Formula	Symmetry	Case	Theory	Remark	Result	expt.
cubic SrHfO₃	Pm3̄m	-	r²SCAN	-	volume 14.0 Å³ per atom	-
BaSO₄	P4₂/mcm	-	r²SCAN	-	density ρ 3.81 g/cm³; ΔE vs. competing phases 194 meV atom⁻¹; cohesive energy (E_coh) 4.96 eV/atom	BaSO4 (Pnma): cohesive energy 5.06 eV per atom (298.15 K, enthalpy of atomisation at 298 K); BaSO4 (orthorhombic, Pnma): density 4.5 g/cm³ (298 K)
CuCd₃Os₄O₁₄	C2	-	r²SCAN+U	-	formation energy from the elements -1.24 eV/atom	-
ZnSi₂O₅	Pc	-	r²SCAN	-	magnetic moment 0.00 μB per atom	-
Hf2CO2	P21/m	-	r²SCAN+rVV10	-	formation energy from the elements -2.71 eV/atom	-
Na3Si3N5	P-1	-	HSE	-	calculated VBM–CBM gap 4.29 eV	-
AlO(NO₃)	P6₃/m	start: r²SCAN	derived from DFT (r²SCAN)	-	band gap of the r2SCAN starting point for G0W0 3.82 eV	-
Sr₂ZnSeO₆	Fm3̄m	-	PET-MAD, harmonic, on a structure that the potential relaxed and DFT didn't	-	lowest Γ-point optical phonon frequency from a machine-learned potential (negative if imaginary) -66 cm^-1; ω_max(Γ) (MLIP, no LO-TO splitting) 726 cm^-1; lowest vibrational wavenumber among modes that double the unit cell (machine-learned force field, negative when imaginary) 27 cm^-1; largest imaginary phonon frequency from a machine-learning potential (given as negative, 0 if none) -66 cm^-1; highest phonon frequency from a machine-learned interatomic potential 742 cm^-1; octahedral tilt mode frequency (machine-learned potential, negative if imaginary) -66 cm^-1	-
La₃CuO₅	P2₁/m	-	r²SCAN+rVV10	-	magnetic moment 0.00 μB per atom	-
Cu₅FeGa₆O₁₃	P6̄m2	-	r²SCAN+U	-	density ρ 6.03 g/cm³; ΔE vs. competing phases 48 meV atom⁻¹	-
Ag₅Au₃Si₂	Cm	-	r²SCAN	-	calculated VBM–CBM gap 0.00 eV	-
Mn2Zn3Sb4	P-3m1	-	r²SCAN+rVV10	-	volume 21.9 Å³ per atom	-
InAlSn	Imm2	-	r²SCAN	-	formation energy from the elements 0.22 eV/atom	-
MnTi25O52	I-4	-	r²SCAN+U	-	density ρ 3.89 g/cm³; ΔE vs. competing phases 5 meV atom⁻¹	-
In2W3N6	P63/mcm	no spin	r²SCAN	-	density ρ 11.41 g/cm³; cohesive energy (E_coh) 5.56 eV/atom; Fermi-level density of states 0.056 per eV per atom	-
Pt2Cd2In3	Cmc21	(111) surface	r²SCAN	-	surface formation energy 0.80 J/m²	-
NaCoTaO₄	P4₁22	-	r²SCAN+U	-	site magnetic moment (max.) 2.54 Bohr magnetons; net magnetization 0.00 T; energetic preference for ferromagnetism over the lowest-lying alternative ordering -3 meV per magnetic atom	-
Ca₂NbMoO₆	P2₁/c	-	HSE	-	calculated VBM–CBM gap 1.68 eV	-
LaYMo2N6	P1	-	r²SCAN	-	volume 16.5 Å³ per atom	-
CsAs2Cl7	Pnma	-	r²SCAN	-	magnetic moment 0.00 μB per atom	-
Y₂Sc₂ZrP₃	Cmcm	-	r²SCAN+rVV10	-	site magnetic moment (max.) 0.25 Bohr magnetons; net magnetization 0.00 T; absolute DOS spin polarization at E_F 0.00 %; energetic preference for ferromagnetism over the lowest-lying alternative ordering -7 meV per magnetic atom	-
Ir₂Cu₂AgZn₄Al	R3̄m	-	r²SCAN+rVV10	-	magnetic moment 0.00 μB per atom	-
ScGaAl₂O₆	Pna2₁	-	r²SCAN	-	volume 10.1 Å³ per atom	-
Cr₆Ru	Cmmm	-	r²SCAN	the magnetic order is undecided	site magnetic moment (max.) 2.51 Bohr magnetons; net magnetization 0.27 T; absolute DOS spin polarization at E_F 63 %	-
CoGa2O5	P-1	-	r²SCAN+U	-	density ρ 5.83 g/cm³; ΔE vs. competing phases 143 meV atom⁻¹	-
MnPd2Zn	Pmma	-	r²SCAN	-	shear modulus G 52 GPa; E-modulus 140 GPa	-
CaAg₂WS₄	P1	-	r²SCAN	-	volume 22.6 Å³ per atom	-
FeF₃	Pm3̄m	-	r²SCAN+U	-	incompressibility 115 GPa	FeF3 (R-3c): bulk modulus 14 GPa (time-of-flight neutron powder diffraction to 8.28 GPa)
HfMoO₄	P4̄m2	-	r²SCAN+U	-	calculated direct gap E_g^dir 2.67 eV	-
Fe₅N	P2/m	-	r²SCAN	-	site magnetic moment (max.) 3.12 Bohr magnetons; net magnetization 2.37 T; absolute DOS spin polarization at E_F 58 %; energetic preference for ferromagnetism over the lowest-lying alternative ordering 34 meV per magnetic atom	-
NaCaFeO₂F₂	P4/nmm	-	UppASD on a fit to orders in HSE06	-	T_N used for spin dynamics 497 K; frequency at the top of the magnon spectrum at room temperature 19.4 THz; highest-energy magnon linewidth at room temperature 1.9 THz	-
Na₂Li₄Mg₂O₅	P4₂/mnm	-	r²SCAN+U	-	density ρ 2.36 g/cm³	-